DFT results

PBEsol run on Fe2PO5 (No. 74) finished: ΔH_f = -1.73 eV atom⁻¹
LDA run on SbVS4 (P3m1) (remark: doubtful: it includes the strain energy of another functional's geometry) finished: ΔH_f = -0.52 eV atom⁻¹
PBEsol run on Ba2BiNbO6 (No. 123) (remark: doubtful: it includes the strain energy of another functional's geometry) finished: ΔH_f = -2.43 eV atom⁻¹
PW91 run on ordered SrTi0.5Zr0.5O3 (No. 123) finished: ΔH_f = -3.34 eV atom⁻¹
PBEsol run on PbSi7 (No. 6) (remark: doubtful: it includes the strain energy of another functional's geometry) finished: ΔH_f = 0.16 eV atom⁻¹
PBE run on ordered Ru3Ge0.5Si0.5 (No. 123) finished: ΔH_f = 0.14 eV atom⁻¹
PBEsol run on ScHf5 (No. 189) finished: ΔH_f = -0.01 eV atom⁻¹
PET-OMat-S (machine-learned potential) run on Ga2NP (No. 160) finished: ΔH_f = -0.21 eV atom⁻¹
TPSS run on luberoite (Pt5Se4) (remark: doubtful: it includes the strain energy of another functional's geometry) finished: ΔH_f = -0.22 eV atom⁻¹ [experiment: formation enthalpy = -58 kcal/mol (298 K)]
PBEsol run on Fe5Pt3 (No. 229) finished: ΔH_f = -0.03 eV atom⁻¹
PBE run on Li2Fe3B2 (No. 55) finished: ΔH_f = -0.11 eV atom⁻¹
PBE run on Ho2Co4Cu2P5 (No. 139) finished: ΔH_f = -0.78 eV atom⁻¹
SevenNet-0+D3(BJ) (machine-learned potential) run on Ga2InN3 (No. 71) finished: ΔH_f = -0.08 eV atom⁻¹
r²SCAN run on Hf2TiNb2N5 (No. 71) (remark: doubtful: it includes the strain energy of another functional's geometry) finished: ΔH_f = -1.59 eV atom⁻¹
SevenNet-l3i5 (machine-learned potential) run on ZnCdSnO3 (No. 99) (remark: doubtful: it includes the strain energy of another functional's geometry) finished: ΔH_f = -0.97 eV atom⁻¹
r²SCAN run on Hf3Nb3C4 (P3m1) finished: ΔH_f = -0.69 eV atom⁻¹
WC run on aluminium antimonide (AlSb) (No. 216) finished: ΔH_f = -0.14 eV atom⁻¹ [experiment: formation enthalpy = -50.4 kJ/mol]
PW91 run on ordered Na0.75Li0.25I (No. 215) finished: ΔH_f = -1.43 eV atom⁻¹
revTPSS run on La3Pt3Sb4 (No. 220) (remark: doubtful: it includes the strain energy of another functional's geometry) finished: ΔH_f = -1.08 eV atom⁻¹
PBE run on magnesium metagermanate (MgGeO3) (No. 8) finished: ΔH_f = -1.94 eV atom⁻¹ [experiment: MgGeO3 (phase not stated): formation enthalpy = -1208.3 kJ/mol (298 K)]
PET-OMAD-S (machine-learned potential) run on ordered Ge2Al0.5In0.5N (No. 187) finished: ΔH_f = 0.24 eV atom⁻¹
PBEsol run on Ru3PtNi3Ge4 (P3m1) finished: ΔH_f = -0.19 eV atom⁻¹
PBE run on CsLaTi2O6 (P4/mmm) finished: ΔH_f = -2.93 eV atom⁻¹
PBE run on NaLaSn2O6 (P4/mmm) finished: ΔH_f = -2.07 eV atom⁻¹